Computed values

L10 AuAg by GGA-PBE => density of states within about 0.2 eV of the Fermi level 0.245 states/eV per atom, mean Fermi velocity 11.47 10⁵ m/s
L10 ZnPd, on the lattice of FePd by DFT-LDA => density of states within about 0.2 eV of the Fermi level 0.260 states/eV per atom, mean Fermi velocity 10.34 10⁵ m/s
RuNiAl2 (P4/mmm, tetragonal), -0.8% biaxial strain in the (001) plane by GGA-PBEsol => density of states within about 0.2 eV of the Fermi level 0.354 states/eV per atom, mean Fermi velocity 5.284 10⁵ m/s, energy relative to the unstrained cell 1.520 meV/atom, mean in-plane stress, positive in tension -2.776 GPa
Ag3Sn (Pm-3m, cubic) by rSCAN => density of states within about 0.2 eV of the Fermi level 0.277 states/eV per atom, mean Fermi velocity 12.36 10⁵ m/s
ZrMoCo4 (F-43m, cubic) by PBE+rVV10L => density of states within about 0.2 eV of the Fermi level 1.663 states/eV per atom
ordered Hf0.5Ti0.5Si2 (Amm2, orthorhombic), -0.5% biaxial strain in the (010) plane by GGA-PBE => density of states within about 0.2 eV of the Fermi level 0.239 states/eV per atom, energy relative to the unstrained cell 0.671 meV/atom, mean in-plane stress, positive in tension -1.232 GPa
Hf3VN4 (Imm2, orthorhombic) by GGA-PBE => density of states within about 0.2 eV of the Fermi level 0.428 states/eV per atom
BVC2 (R3m, rhombohedral) by revPBE => density of states within about 0.2 eV of the Fermi level 0.094 states/eV per atom
FeCo3 (Pmm2), -0.5% biaxial strain in the (001) plane by rev-vdW-DF2 => density of states within about 0.2 eV of the Fermi level 1.171 states/eV per atom, mean Fermi velocity 2.184 10⁵ m/s, spin polarisation near the Fermi level -43.86 %, largest spin moment on one atom 2.333 μB, energy relative to the unstrained cell 0.503 meV/atom, mean in-plane stress, positive in tension -1.653 GPa
wurtzite indium bismuthide by GGA-PBE (remark: doubtful) => density of states within about 0.2 eV of the Fermi level 0.046 states/eV per atom
NbSSe, sheet by GFN1-xTB (tight binding) => density of states within about 0.2 eV of the Fermi level 1.535 states/eV per atom, mean in-plane Young's modulus of the sheet 38.32 N/m
ordered Ta0.5Nb0.5Cr2 (F-43m, cubic), +2% biaxial strain in the (001) plane by r²SCAN => density of states within about 0.2 eV of the Fermi level 0.867 states/eV per atom
β-iron monoboride, -1.6% biaxial strain in the (001) plane by r²SCAN => density of states within about 0.2 eV of the Fermi level 0.589 states/eV per atom, spin polarisation near the Fermi level -30.60 %, largest spin moment on one atom 1.906 μB; vs experiment: unstrained FeB (Pnma): ordered moment 1.1 μB (for Fe, 4 K, magnetisation)
InGaNAs (R3m, rhombohedral) by GGA-PBE => density of states within about 0.2 eV of the Fermi level 0.108 states/eV per atom
Si3Ge2Sn (P3m1), -1% uniaxial strain along [0001] by GGA-PBE => density of states within about 0.2 eV of the Fermi level 0.061 states/eV per atom, energy relative to the unstrained cell 1.025 meV/atom, uniaxial stress, positive in tension -1.374 GPa
ZrWN2 (P4/mmm) by WC => density of states within about 0.2 eV of the Fermi level 0.532 states/eV per atom, mean Fermi velocity 5.991 10⁵ m/s
PtCuAl2 (P2/m, monoclinic), -1.5% biaxial strain in the (001) plane by GGA-PBEsol => density of states within about 0.2 eV of the Fermi level 0.327 states/eV per atom, mean Fermi velocity 7.310 10⁵ m/s, energy relative to the unstrained cell 6.019 meV/atom, mean in-plane stress, positive in tension -4.474 GPa
tetragonal molybdenum dioxide, -2% uniaxial strain along [110] by GGA-PBE => density of states within about 0.2 eV of the Fermi level 0.284 states/eV per atom, spin polarisation near the Fermi level 65.98 %, largest spin moment on one atom 1.124 μB, energy relative to the unstrained cell 5.813 meV/atom, uniaxial stress, positive in tension -7.928 GPa
Ga2AlSb3 (C2/m), +1% biaxial strain in the (001) plane by r²SCAN => density of states within about 0.2 eV of the Fermi level 0.330 states/eV per atom, energy relative to the unstrained cell 1.682 meV/atom, mean in-plane stress, positive in tension 1.163 GPa
ordered TiGa0.5Al0.5 (Pmmm, orthorhombic), +2% biaxial strain in the (001) plane, other dimensions held by DFT-LDA => density of states within about 0.2 eV of the Fermi level 0.879 states/eV per atom
Au2PbPAs (Amm2, orthorhombic), on the lattice of Au2PbPSb by GGA-PBE => density of states within about 0.2 eV of the Fermi level 0.453 states/eV per atom
TlGaPAs (P3m1, trigonal) by GGA-PBEsol (remark: doubtful) => density of states within about 0.2 eV of the Fermi level 0.043 states/eV per atom
NiAs-type chromium monotelluride (P63/mmc, hexagonal), -2% biaxial strain in the (0001) plane by r²SCAN => density of states within about 0.2 eV of the Fermi level 0.446 states/eV per atom, mean Fermi velocity 4.177 10⁵ m/s, spin polarisation near the Fermi level 38.75 %, largest spin moment on one atom 3.753 μB; vs experiment: unstrained CrTe (NiAs type, P63/mmc): ordered moment 2.45 μB (for Cr)
cesium copper trichloride (P63/mmc, hexagonal), at 1 GPa by GGA-PBEsol => density of states within about 0.2 eV of the Fermi level 1.022 states/eV per atom, largest spin moment on one atom 0.001 μB; vs experiment: CsCuCl3 (phase not stated) at ambient pressure: ordered moment 0.58 μB (for Cu, 4.2 K, neutron diffraction)